{"compound": "tetragonal BaYAs", "space_group": "I4/mmm, No. 139", "method": "SevenNet-l3i5 (machine-learned potential)", "GH [GPa]": 22.27, "Hill-averaged Young's modulus [GPa]": 58.13, "C11 [GPa]": 79.02, "C12 [GPa]": 39.00, "C13 [GPa]": 29.17, "C33 [GPa]": 94.60}
{"compound": "cubic CsGeBr3", "space_group": "Pm-3m", "method": "PBEsol", "conduction-band effective mass [m0]": 0.07}
{"compound": "hexagonal KCaCO3F", "space_group": "P-6m2, No. 187", "method": "r2SCAN", "computed direct band gap [eV]": 4.968}
{"compound": "CoMo", "space_group": "Pm-3m", "system": "on the lattice of WMo", "method": "PET-OMat-S (machine-learned potential)", "remark": "without LO-TO splitting", "highest-frequency Γ mode without LO–TO splitting [cm^-1]": 107}
{"compound": "rutile-type SiO2", "method": "PBEsol", "remark": "doubtful: it includes the strain energy of another functional's geometry", "formation energy per atom [eV atom⁻¹]": -2.8, "expt.": "formation enthalpy -874.4 kJ/mol (stishovite, 298 K)"}
{"compound": "monoclinic ordered RuGe0.5Si0.5", "space_group": "P21, No. 4", "system": "-2.25% axial strain in the [010] direction", "method": "PBE", "total energy per atom referenced to zero strain [meV/atom]": 3.819, "uniaxial tensile stress (negative in compression) [GPa]": -3.982}
{"compound": "orthorhombic Y2Ga3N5", "space_group": "Immm, No. 71", "method": "PBE", "computed energy band gap [eV]": 0.4}
{"compound": "cubic TiPd3", "space_group": "Pm-3m, No. 221", "system": "same cell size and shape as TiRh3", "method": "PBEsol", "average nearest-neighbor distance [Å]": 2.686, "avg. NN distance at the Pd site (12 neighbors) [Å]": 2.686}
{"compound": "cubic Fe3Si", "space_group": "Pm-3n, No. 223", "method": "SevenNet-l3i5 (machine-learned potential)", "compression modulus [GPa]": 182}
{"compound": "HfSiO4", "space_group": "R-3m", "system": "+1.5% biaxial strain in the (0001) plane, other dimensions held", "method": "PBE", "computed direct band gap [eV]": 4.689}
{"compound": "WSiGe", "space_group": "P3212", "system": "+0.75% uniaxial strain along [0001]", "method": "PBEsol", "mean atomic volume [Å^3/atom]": 14}
{"compound": "tetragonal ZnSnO2", "space_group": "P4mm, No. 99", "method": "vdW-DF-cx", "remark": "doubtful", "directionally averaged hole effective mass (harmonic mean) [m0]": 1.093}
{"compound": "monoclinic ordered GeS0.25Se0.75", "space_group": "Pm, No. 6", "method": "rev-vdW-DF2", "computed energy band gap [eV]": 0.8, "expt.": "GeS0.25Se0.75 (alloy, Pnma): band gap 1.27 eV (nanostructure, diffuse reflectance)"}
{"compound": "monoclinic Ir3NiGeSi3", "space_group": "Pm, No. 6", "method": "optB88-vdW", "mean atomic volume [Å^3/atom]": 15}
{"compound": "monoclinic Ru2CoNiSi8", "space_group": "Cm, No. 8", "method": "PET-OMat-S (machine-learned potential)", "compression modulus [GPa]": 161}
{"compound": "Mg2TiSnO6", "space_group": "R3", "system": "-1.2% biaxial strain in the (10-10) plane", "method": "LDA+U", "directionally averaged hole effective mass (harmonic mean) [m0]": 1.803}